When HfRh2Zn [P4/mmm] is calculated with HSE06, the calculated band gap is 0.00 eV.
We ran r2SCAN+SOC on MoAs2 [C2/m] and found that its calculated band gap is 0.00 eV. When it is measured, the band gap is 0 eV (a metal, no gap).
We ran rSCAN on Ti5Pd [P4/mmm] and found that its density of states within about 0.2 eV of the Fermi level is 1.159 states/eV per atom.
When BaSrMnWO₆ [#216] is calculated with PBEsol+U, the net magnetic moment is 0.50 μB/atom.
We ran PBEsol on AuInS₂ [#166] and found that its lowest optical phonon at the zone centre (negative if imaginary) is 63.16 cm⁻¹.
We ran PBEsol on Na₂LiH₃I₂ClBr₃ [#1] and found that its mean electronic relative permittivity is 3.020 and its long-wavelength refractive index (mean over directions) is 1.738.
When MoPt₃Al₂ [#123] is calculated with BEEF-vdW, the elastic constant C33 is 274.7 GPa, the elastic constant C44 is 91.34 GPa, the Poisson's ratio (Hill average) is 0.337, the longitudinal speed of sound in a polycrystal is 4.734 km/s, the transverse speed of sound in a polycrystal is 2.347 km/s and the elastic Debye temperature is 317.9 K.
We ran PET-MAD-S 1.6 (machine-learned potential) on ScZrSi2Sb2 [P4mm] and found that its formation energy is -0.57 eV/atom.
We ran HSE06 on SnVGe₂ [#26] and found that its volume is 20.1 Å³/atom.
We ran HSE06+BSE on MgSiO₃ [#51] and found that its binding energy of the lowest direct exciton is 0.811 eV, its energy of the lowest bright exciton is 5.814 eV and its refractive index at 589 nm with excitons is 1.709. In the lab, MgSiO3 (clinoenstatite) shows a refractive index of 1.66 (at 589 nm, single value).
When Rb₃TeF [#221] is calculated with HSE06, the calculated band gap is 2.97 eV.
We ran r2SCAN+rVV10 on Ga₃AlSbP₃ [#6] (remark: doubtful) and found that its mean electron effective mass is 0.31 m_e.
We ran r2SCAN+rVV10 on CaAl₂O₄ [#11] and found that its volume is 10.3 Å³/atom. As measured, CaAl2O4 (P21/c) has a volume of 12.73 Å³/atom (diffraction).
When Sr₂PtZn₃ [#166] is calculated with PBEsol, the volume is 20.4 Å³/atom.
We ran PBEsol on Ba4Ga4AlSi3 [I-42m] and found that its formation energy is -0.36 eV/atom.
We ran r2SCAN on wolframite-type InVO₄ and found that its density is 5.791 g/cm³, its mean distance to the nearest neighbour is 1.832 Å, its lattice constant a is 4.737 Å, its lattice constant b is 5.632 Å, its lattice constant c is 4.942 Å and its β of the conventional cell is 92.14 °. Experimentally, InVO4 (phase not stated) has a density of 4.61 g/cm³ (crystalline phase).
We ran HSE06 on Ta2AuZn [P4/mmm] and found that its volume is 16.6 Å³/atom.
We ran HSE06 on Cu3Si [I4/mmm] and found that its density of states within about 0.2 eV of the Fermi level is 0.193 states/eV per atom and its mean Fermi velocity is 10.73 10⁵ m/s.
When LiO [P42/mnm] is calculated with LDA (remark: without LO-TO splitting), the highest zone-center phonon frequency is 907 cm-1. In experiments on LiO (P63/mmc), the highest zone-centre phonon is 790 cm⁻¹ (powder, Raman).
When FeCo₂Ge [#123] is calculated with HSE06, the calculated band gap is 0.00 eV.
When MgAg2TiSe4 [I-4] (+2.25% shear strain between [110] and [001]) is calculated with LDA, the calculated smallest direct gap is 1.340 eV.
We ran PBEsol on TaV₂SiC₄ [#156] (-1% biaxial strain in the (10-10) plane) and found that its lowest optical phonon at the zone centre (negative if imaginary) is 72.53 cm⁻¹.
When VCl₂ [#12] is calculated with MVS, the net magnetic moment is 0.00 μB/atom.
We ran r2SCAN+rVV10 on Hf₃ZrCN₂ [#107] (on the lattice of Hf3NbCN2) and found that its calculated band gap is 0.00 eV.